Calculated properties

compound	symmetry	case	expt.	method	remark	result
pyrite-type PtP2	Pa-3	+3% biaxial strain in the (001) plane	-	PBEsol	-	lowest optical phonon at the zone centre (negative if imaginary) 117.7 cm⁻¹; mean electronic relative permittivity 20.67; long-wavelength refractive index (mean over directions) 4.546
Cd4HgSe5	R3m, No. 160	-	-	PET-OMat-S (machine-learned potential)	-	energy of formation -0.5 eV/atom
Ge5N8Si	Pm, No. 6	under biaxial strain of -0.8% in the (001) plane	-	r²SCAN	-	longest distance from Si to its first shell of neighbours 1.769 Å; strain normal to the (001) plane 0.612 %
Cr3O6Ti	R3, No. 146	-	-	PBE	-	energy of formation -2.2 eV/atom
Ge3Ti3V2	P63/mcm, No. 193	-	-	PBE+D2	doubtful: it includes the strain energy of another functional's geometry	energy of formation -0.7 eV/atom
Ga2InS6Sc	R3, No. 146	-	-	SevenNet-0 (machine-learned potential)	-	elastic constant C44 19.41 GPa; Poisson's ratio (Hill average) 0.371; longitudinal speed of sound in a polycrystal 5.055 km/s; transverse speed of sound in a polycrystal 2.290 km/s; elastic Debye temperature 281.6 K
half-Heusler TiPtGe	F-43m	-	-	GW (G0W0 from PBE)	-	calculated band gap 1.2 eV
AgBGe	P63/mmc	-	-	PET-OMAD-S (machine-learned potential)	without LO-TO splitting	top optical phonon 661 cm-1
S4TiZr	P-3m1, No. 164	under biaxial strain of +2% in the (0001) plane	-	LDA	-	volume 20 Å³/atom
C14 Laves phase Fe2Nb	P63/mmc, No. 194	-	-	PBEsol	-	density of states within about 0.4 eV of the Fermi level 1.405 states/eV per atom; spin polarisation near the Fermi level -5.72 %; largest spin moment on one atom 1.354 μB
Br3Li6N	Fm-3m, No. 225	-	-	PBE+D3(BJ)	doubtful: it includes the strain energy of another functional's geometry	energy relative to the I4/m structure 35.47 meV/atom
AlB5N6	P-62m, No. 189	+1.5% axial strain in the [1-100] direction	-	PET-MAD-S 1.6+D3(BJ) (machine-learned potential)	-	energy relative to the unstrained cell 4.406 meV/atom; uniaxial stress, positive in tension 9.907 GPa
zinc-blende BrCu	-	-	volume 23.03 Å³/atom (diffraction)	r²SCAN	-	volume 23 Å³/atom
rock-salt CrN	-	-	-	PBE	not the ground state	net moment 1.2 μB/atom
Ag5CdSn2	Pmm2, No. 25	-	-	PBEsol	-	volume 19 Å³/atom
LiAg4Sb2	R-3m	-	-	PET-MAD-S 1.6 (machine-learned potential)	-	energy of formation -0.1 eV/atom
TaVO5	P21/m	-	TaVO5 (Pnma): volume 16.19 Å³/atom (diffraction)	PET-OMAD-S+D3(BJ) (machine-learned potential)	-	volume 13 Å³/atom
GeNiPdSi	P21/m, No. 11	under biaxial strain of +4.5% in the (001) plane	-	optB88-vdW	-	density of states within about 0.2 eV of the Fermi level 0.339 states/eV per atom
Co4Fe3Ni2Si3	P-3m1, No. 164	-	-	PBE	-	energy of formation -0.3 eV/atom
ILi	Fm-3m, No. 225	-	band gap 6.0 eV	GW (G0W0 from PBE)	-	calculated smallest direct gap 5.963 eV
BiCsO2	R-3m, No. 166	-	-	PBE+D3(BJ)	-	elastic Debye temperature 264.7 K
SiO2	C2	+1.5% biaxial strain in the (001) plane	unstrained SiO2 (phase not stated): band gap 8.8 eV (approximate value)	PBE	-	calculated band gap 5.5 eV
Ba3Hf2O9Pb	P4/mmm, No. 123	-	-	r²SCAN	-	lowest optical phonon at the zone centre (negative if imaginary) 66.51 cm⁻¹
Ba2Mn2OSb2	P63/mmc, No. 194	-1.5% axial strain in the [0001] direction	unstrained Ba2Mn2OSb2 (P63/mmc): volume 27.50 Å³/atom (diffraction)	PBE	-	volume 28 Å³/atom